First-principles data

[optB88-vdW] tetragonal lead titanate, -1% equibiaxial strain in (110): volume = 12.8 Å³/atom; vs lab value: unstrained PbTiO3 (P4mm): volume = 12.66 Å³/atom (90 K, diffraction)
[DFT-PBEsol] NaScMn4As4 (space group C2/m), +2% biaxial strain in the (010) plane: net magnetic moment = 0.73 μB/atom
[DFT-PBE] orthorhombic ordered Mg0.5Zn0.5O (space group No. 31), using the CdZnO2 cell parameters: calculated band gap = 1.38 eV; vs lab value: Mg0.5Zn0.5O (alloy): band gap = 4.5 eV (film)
[DFT-PBE] Au3Sn (space group P-6m2) (remark: doubtful: it includes the strain energy of another functional's geometry): formation energy = 0.13 eV/atom
[DFT-PBE] tetragonal palladium dioxide (PdO2) (space group No. 141), under uniaxial strain of -0.5% in the [001] direction: mean transverse strain = 0.078 %
[DFT (LDA)] B11 CuTi: lowest optical phonon at the zone centre (negative if imaginary) = 194.8 cm⁻¹
[DFT-PBEsol] CoBrCl, freestanding sheet: largest spin moment on one atom = 2.427 μB
[DFT-PBE] B2 W0.5Mo0.5 (space group No. 221) (remark: without LO-TO splitting): highest zone-center phonon frequency = 182 cm-1
[DFT-PBEsol] tetragonal ordered Sr0.5Ca0.5RuO3 (space group No. 121): net magnetic moment = 0.36 μB/atom
[DFT-PBEsol] β-manganese dioxide (remark: not the ground state): formation energy = -1.74 eV/atom; vs lab value: formation enthalpy = -520 kJ/mol (β, 298.15 K)
[SevenNet-0 (machine-learned potential)] PtNi3Al4 (space group Cmmm): volume = 12.7 Å³/atom
[DFT (LDA)] orthorhombic ordered Ge0.5Si0.5C (space group No. 25) (remark: doubtful: it includes the strain energy of another functional's geometry): energy relative to the P-6m2 order with 0% unlike pairs = -31.97 meV/atom
[DFT-PBE] hexagonal NbSeS (space group No. 187) (remark: doubtful): density of states within about 0.4 eV of the Fermi level = 0.695 states/eV per atom
[DFT-r2SCAN] tetragonal Co3Ru3WTa (space group No. 99), +0.75% equibiaxial strain in (001): lattice constant a = 3.770 Å, lattice constant c = 7.367 Å, density = 13.40 g/cm³, mean distance to the nearest neighbour = 2.593 Å, shortest distance from W to its first shell of neighbours = 2.604 Å, longest distance from W to its first shell of neighbours = 2.681 Å
[DFT (LDA)] tetragonal chromium nitride (CrN) (space group No. 139): largest spin moment on one atom = 1.550 μB; vs lab value: CrN (orthorhombic antiferromagnetic, Pnma): ordered moment = 2.36 μB (for Cr, neutron diffraction)
[DFT-PBEsol] orthorhombic tantalum pentoxide (Ta2O5) (space group No. 59), +2.25% equibiaxial strain in (001): longest distance from Ta to its first shell of neighbours = 2.245 Å, strain normal to the (001) plane = -0.274 %
[LAK] ZnGeN2 (space group P3m1): calculated band gap = 0.00 eV; vs lab value: ZnGeN2 (orthorhombic, Pna21): band gap = 3.3 eV
[PET-OMat-S (machine-learned potential)] 10H-zinc sulfide: volume = 20.2 Å³/atom; vs lab value: volume = 19.76 Å³/atom (10-layer polytype, diffraction)
[PET-OMAD-S (machine-learned potential)] trigonal Sc3Ge2Cl (space group No. 164): shear modulus (Hill average) = 24.51 GPa, Young's modulus (Hill average) = 62.88 GPa, elastic constant C11 = 81.38 GPa, elastic constant C12 = 39.33 GPa, elastic constant C13 = 28.47 GPa, elastic constant C33 = 79.34 GPa
[MACE-MPA-0 (machine-learned potential)] orthorhombic CuAgCd (space group No. 74), +2% (010) biaxial strain, out-of-plane dimension fixed: energy relative to the unstrained cell = 7.097 meV/atom, mean in-plane stress, positive in tension = 3.070 GPa
[DFT-PBE] tetragonal Co2LaGe2 (space group No. 139): density = 7.733 g/cm³, mean distance to the nearest neighbour = 2.528 Å, lattice constant a = 4.067 Å, lattice constant c = 10.44 Å, mean distance from the Ge site to its 4 nearest neighbours = 2.359 Å; vs lab value: a = 4.11, c = 10.26 Å (powder X-ray diffraction)
[vdW-DF-cx] Ir2CoNi5Si8 (space group Pm), at 3 GPa: density of states within about 0.4 eV of the Fermi level = 0.318 states/eV per atom
[DFT-PBE] tetragonal ordered InAs0.4Sb0.6 (space group No. 119): lattice constant a = 4.574 Å, lattice constant c = 32.18 Å, density = 5.371 g/cm³, mean distance to the nearest neighbour = 2.774 Å
[DFT-HSE06] monoclinic ordered Sn0.25Ge0.75S (space group No. 12), using the SnGe3Se4 cell parameters: calculated band gap = 0.40 eV; vs lab value: Sn0.25Ge0.75S (Pnma): band gap = 1.4 eV (nanostructure, diffuse reflectance)